[HSE06+D3(BJ)] Pt2Se6Zr in P-31m: calculated band gap = 1.3 eV
[HSE] Ag5AsGa in P4/mmm: calculated band gap = 0.0 eV
[B3PW91] AsB4PSb2 in Amm2, at 1 GPa: calculated band gap = 1.8 eV
[r²SCAN+D3(BJ)] C30H12O4 in P-1, at 8 GPa: calculated band gap = 1.1 eV [experiment: C30H12O4 (P-1): optical gap = 2.2 eV (film, UV-vis absorption onset)]